DFT results

ordered Sn0.5Ge0.5S0.25Te0.25Se0.5 (Pm, #6) by evGW0@PBEsol => computed energy gap 0.98 eV
SeS (P1), -1.5% biaxial strain in the (010) plane by HSEsol => computed energy gap 2.48 eV
Ruddlesden-Popper Sr2TiO4, [001]–[110] shear strain: +2.25% by DSH => computed energy gap 4.69 eV; vs lab value: unstrained Sr2TiO4 (I4/mmm): band gap = 3.5 eV (powder, UV-Vis against BaSO4)
CO2 (P42/mnm, #136), P = 2 GPa by HSE06+D3 => computed energy gap 8.42 eV